DFT results

We ran r2SCAN on monoclinic Cu₂CdGeS₄ [C2] and found that its volume per atom is 19.9 A^3/atom. As measured, Cu2CdGeS4 (Pmn21) has a volume of 19.85 Å³/atom (diffraction).
We ran r2SCAN on tetragonal HfFePd₆ [P4/mmm] (lattice fixed to that of HfTiPd₆) and found that its electron spin polarization in an energy window around EF is -25.44 % and its largest atomic spin magnetic moment is 3.668 μB.
We ran r2SCAN on rhombohedral Li₃MoO₃Br₃ [R3] (remark: doubtful) and found that its reciprocal of the direction-averaged inverse hole effective mass is 0.748 m_e.
We ran LAK on rhombohedral SrCaS₂O₈ [R3̄] (ε_[0001] = +0.8%, uniaxial) and found that its effective mass of electrons is 0.48 m_e.
We ran LDA (VWN) on trigonal CuAuAgSn₂ [P3m1] and found that its density of electronic states g(E) within roughly 0.2 eV on either side of the Fermi level is 0.426 states/eV per atom.
When FeCoNi6 [Pmm2] is calculated with MACE-MPA-0 (machine-learned potential), the lowest ω_opt(Γ) (< 0 if imaginary) is 138.8 cm^-1.
When tetragonal Ti₄CoRh [P4/mmm] is calculated with SOGGA, the volume per atom is 14.2 A^3/atom.
We ran r2SCAN on ZrMoSn2S8 [C2/m] and found that its smallest first-neighbour distance of molybdenum is 2.423 Å and its longest center-to-vertex distance in the Mo coordination polyhedron is 2.434 Å.